When MgZn₂Se₂Te in P3m1, trigonal (on the lattice of CdZn2Se2Te) is calculated with PBE+D3(BJ), the hole mass (harmonic mean over directions) is 0.245 m_e.
We ran PET-MAD-S 1.6 (machine-learned potential) on PbAs2O6 in P-31m and found that its mean lattice thermal conductivity at 300 K is 7.441 W/(m K), its lattice thermal conductivity across the c axis at 300 K is 9.656 W/(m K), its lattice thermal conductivity along the c axis at 300 K is 3.013 W/(m K) and its mean lattice thermal conductivity at 300 K with a single isotope of each element is 7.458 W/(m K).
When rock-salt CaTe in Fm-3m (at 1 GPa) is calculated with LDA, the volume is 29.6 Å³/atom. Experimentally, CaTe (Fm-3m) at ambient pressure has a volume of 31.93 Å³/atom (diffraction).
When antifluorite dilithium sulfide in Fm-3m, cubic (+3% biaxial strain in the (110) plane) is calculated with PBEsol on HSE06 bands+SOC, the electron mobility at 300 K (mean over directions) is 106.4 cm²/(V s), the electron mobility at 300 K (in the strained plane, on average) is 108.2 cm²/(V s) and the electron mobility at 300 K (normal to the strained plane) is 102.8 cm²/(V s).